According to LAK on r²SCAN geometries, an O atom (bonded to 3 In; to 4 In without the defect; 3.36 Å from the defect) at an O vacancy holding one H (charge +1; as H on metal; the missing O was bonded to 2 In and 1 Ga; nearest metals Ga at 1.8 Å, In at 2.6 Å, In at 2.6 Å, Ga at 2.9 Å and In at 3.6 Å) in In-Ga-O in the amorphous phase (In:Ga at. ratio 3:1) (remark: such values missed their lab check; a learned potential made the glass; the sign means little, as η is near 1) has a ¹⁷O C_Q of -3.11 MHz.
According to r²SCAN+rVV10, RuCpEt(CO)2 adsorbed on bare Ru(0001) (coverage 0.99 per nm², reacted: split into RuC8H10O (on Ru) and CO (on Ru), 1 Ru-C bond opened) (remark: this method missed its lab check; other products may be lower) has an E_ads for reactive adsorption from the gas phase (negative if exothermic) of -3.71 eV.
According to LDA, Al/Ta co-substituted HfO2 (monoclinic, P21/c) with cation fractions of 3.12% and 3.12%, respectively (0 GPa, Hf30AlTaO64 quasirandom supercell, single configuration) (remark: not checked against measurements) has a min(a_pc, b_pc, c_pc) of 5.035 Å, a length of the middle pseudocubic axis of 5.117 Å and a longest edge of the pseudocubic cell of 5.213 Å.
At the r²SCAN+rVV10 level, one K atom on suspended single-layer 1H-MoS2 with a pair of neighbouring V_S in the upper face (activated state for permeation through the membrane) shows a signed height from the midplane of the layer, positive above of -0.70 Å, a q_Bader(K) of 0.64 e, a Hirshfeld magnetic moment of K of 0.02 Bohr magnetons, a total spin moment M_tot of 1 Bohr magnetons, a distance of closest approach between K and S atoms of 2.61 Å and a distance of closest approach between K and Mo atoms of 2.77 Å.
At the r²SCAN with semicore states level, an O atom (bonded to 1 In and 3 Zn at 1.92 to 2.29 Å) (the higher in coupling of 2 such) in amorphous In-Ga-Zn-O (In:Ga:Zn = 1:1:2) (quenched structure 6, no defects) (remark: such values missed their lab check; a learned potential made the glass) shows a ¹⁷O C_Q of 3.30 MHz.
At the LDA level, tetragonal (P42/nmc) HfO2:La,F with La at a cation-site fraction of 3.12% and F at an anion-site fraction of 1.56% (0 GPa, Hf31LaO63F quasirandom supercell, single configuration) (remark: the same calculation in r2SCAN+rVV10 missed its lab check; the tetragonal cell is distorted, and is tetragonal only on average) shows a ⟨ε^S⟩, static relative permittivity of 42.7, a smallest eigenvalue of the static ε_r tensor at zero strain change of 20.0, an intermediate principal static dielectric constant at constant strain of 48.7 and a largest eigenvalue of the static dielectric tensor at fixed strain of 59.5.
At the ωB97M-V without VV10//ωB97X-D3(BJ) level, gaseous FeCl3 (name: iron trichloride) shows a permanent dipole moment of 0.00 D.
At the r²SCAN+rVV10//rev-vdW-DF2 level, the reaction iPr-amd* → CH3CH(CH3)NCCH3* + CH3CH(CH3)N* on Al-terminated θ-CuAl2(001) (iPr-amd: N,N'-diisopropylacetamidinate) (remark: the same calculation in rev-vdW-DF2 missed its lab check) shows an intrinsic activation energy of the surface step, from the adsorbed reactant of 0.38 eV.
At the r²SCAN+rVV10 level, a surface Ga atom (bonded to 3 N, and to O of the adsorbate; 0.1 Å above the adsorbate-free surface's top heavy atom) beside reacted EtOH (split into C2H5O (on Ga) and H (on N)) on clean GaN(10-10) surface (θ = 1.01 nm⁻²) (remark: other products may be lower) shows a shortest Ga-N bond distance of 1.94 Å, a maximum bond distance r_max(Ga–N) of 1.96 Å and a d(Ga–O_ads) of 1.81 Å.
According to r2SCAN, a Ga atom (bonded to 4 O; 2.49 Å from the defect) at interstitial H (charge -1; as a hydroxyl; nearest metals Ga at 2.5 Å, Zn at 2.6 Å, Ga at 2.6 Å, In at 2.8 Å and Ga at 3.0 Å) in amorphous InGaZnO4 (cooled at 270 K/ps) (remark: not checked against measurements; a learned potential made the glass; metals trap two of the electrons, and in HSE06 such forms are almost never as stable as charge +1; includes a lasting rearrangement of the glass; without the cell's charged background, about 0.2 eV higher per unit of positive charge; with the core hole its sign may differ) has an initial-state chemical shift of the Ga 1s binding energy from its mean in the defect-free film of 0.50 eV and an initial-state ΔBE(Ga 1s) vs. the same atom without the defect of 0.45 eV.
According to ωB97M-V//ωB97X-D3(BJ), gaseous Zr(SiH3)Cl3 (name: trichloro(silyl)zirconium) (remark: not checked against measurements) has an IE_v of 9.66 eV, an adiabatic IE of 8.95 eV, an electron affinity (vertical) of 1.42 eV, an adiabatic electron affinity (AEA) of 1.89 eV and an E(neutral) − E(anion) at the anion's equilibrium geometry of 2.27 eV.
At the r²SCAN+rVV10//rev-vdW-DF2 level, the surface reaction HCOOH_ads → COOH_ads + H_ads on Rh(111) with 6.0 × 10¹⁴ cm⁻² of preadsorbed CO (1.01 nm² of surface per periodic cell) (remark: not checked against measurements; the slab's lower magnetic state isn't used) shows an energy of reaction with all species adsorbed separately of -0.52 eV.
At the HSE06 on r²SCAN geometries level, an O atom (bonded to 3 Ga; 3.78 Å from the defect) at interstitial H (charge -1; as H on metal; nearest metals Ga at 1.6 Å, Ga at 2.8 Å, Ga at 2.9 Å, Ga at 3.0 Å and Ga at 3.2 Å) in amorphous Ga2O3 (remark: such values missed their lab check; a learned potential made the glass; usually not the lowest form at this charge) shows a ¹⁷O C_Q of 7.40 MHz.
According to r2SCAN, dual cation-doped m-ZrO2 (P21/c) with Al on 6.25% and Sc on 6.25% of cation sites and charge-compensating vacancies on 3.12% of O sites (0 GPa, Zr28Al2Sc2O62 quasirandom supercell, single configuration) (remark: not checked against measurements) has an ε_∞ (mean) of 4.69.
At the a collision-limit estimate on ωB97M-V//PBE0-D3(BJ) level, the gas-phase reaction AlCl(NH2)2 → AlCl(NH2) + NH2 (remark: not checked against measurements) shows an upper limit of log10 k∞ (k∞ in s⁻¹) at 200 °C of -31.9, an upper limit of log10 k∞ (k∞ in s⁻¹) at 300 °C of -23.1 and an upper limit of log10 k∞ (k∞ in s⁻¹) at 400 °C of -17.0.
At the HSE06 level, hydrogen at an interstitial site (H_{i}) in sinoite (Si2N2O) (in the lowest-energy configuration along its migration path) (remark: a rival form or path lies close; not checked against measurements) shows a lowest principal value of the elastic dipole tensor for q = -1, E_F = E_VBM (positive = expansive) of -0.2 eV, a P_2 (principal elastic dipole components ordered P_1 ≤ P_2 ≤ P_3, positive = expansive), q = -1, E_F = E_VBM of 4.0 eV and a largest principal value of the elastic dipole tensor in charge state -1 with the Fermi level at the VBM (positive for lattice expansion) of 11.1 eV.
At the r2SCAN level, diffusion of the Sc vacancy along the Σ5 (310)[001] symmetric tilt grain boundary in L12 Al3Sc (remark: not checked against measurements) shows a migration barrier along [001] of 1.52 eV, a migration barrier along [1-30] of 3.51 eV, a lowest activation energy for migration along the boundary minus that in the bulk of -2.35 eV and a migration barrier in the easiest direction minus the bulk's, plus the segregation energy of -2.75 eV.
According to HSE06, hydrogen substituting for nitrogen (HN) in zinc-blende BN (defect charge of +2) (remark: from a small supercell, whose images affect the defect strongly) has a d_NN(H–B) of 1.49 Å and a H–B distance (2nd to 4th nearest B atoms) of 1.87 Å.
According to LAK on r²SCAN geometries, an O atom (bonded to 3 Ga and 1 Zn; 2.92 Å from the defect) at an O vacancy (charge 0; the missing O was bonded to 2 Ga and 1 Zn; nearest metals Ga at 1.5 Å, Ga at 1.6 Å, Zn at 2.1 Å, Zn at 3.4 Å and Ga at 3.5 Å) in amorphous In-Ga-Zn-O (In:Ga:Zn = 1:2:1) (remark: such values missed their lab check; a learned potential made the glass) has a ¹⁷O C_Q of 3.86 MHz.
At the r²SCAN-D4/SMD//B3LYP-D4 level, the aqueous cleavage of the Si-Si bond of SiH-Si across the dimer of a nine-atom cage cut from Si(100) and capped with H (a cluster model of silicon) by HF (3 additional explicit water molecules, 1 M etchant, direct pathway without adduct formation) (remark: this method missed its lab check; no saddle was found, so a constrained structure stands in for it) shows a Gibbs energy of the first transition state relative to the separated reactants (Si-F forms, Si-Si breaks and 2 H transfers, 25 °C) of 95.7 kJ/mol.
Experiment gives Os2B3 (P63/mmc) a = 2.909, c = 12.945 Å. At the r2SCAN level, Os2B3 in P63/mmc shows a lattice parameter a of 2.929 Å and a cell parameter along the c axis of 12.868 Å.
According to r2SCAN, wurtzite Ga0.75Sc0.25N alloyed with Al at 25% of the cation sites (0 GPa, Ga24Sc12Al12N48 quasirandom supercell, single configuration) (remark: not checked against measurements) has an open-circuit longitudinal sound velocity along the c axis of 7.86 km s⁻¹.
According to ωB97M-V//ωB97X-D3(BJ), the gas-phase dissociation SiHFCl⁺ → SiHF⁺ + Cl (remark: not checked against measurements) has a ΔE_diss(0 K) of 4.79 eV.
According to r2SCAN, hydrogen at an interstitial site (H_{i}) in baddeleyite-type HfO2 (charge +1, C1 symmetry, local vibrational mode: the 2nd highest of 2, a bend or wag of H across its bond to O) has a kinetic energy distribution (KED) fraction for the H atom in the defect of 0.89 and a modal KE fraction (O neighbour, 0.98 Å from defect H) of 0.06.